First-principles data

Task: estimate the r²SCAN result for orthorhombic Pd2SmGe (Pnma).
Answer: volume 18.7 Å3/atom

Q: What does r2SCANh give for tetragonal BeAg2SiTe4 (I-4)?
A: The volume is 28.0 Å3/atom.

Q: What does r²SCAN give for Ba3Sn2O7 (I4/mmm)?
A: The volume is 15.5 Å3/atom.

When ZrS (P4/nmm) is measured, the volume is 19.88 Å³/atom (diffraction).
Q: What does r²SCAN give for tetragonal ZrS (P4/nmm)?
A: The volume is 18.0 Å3/atom.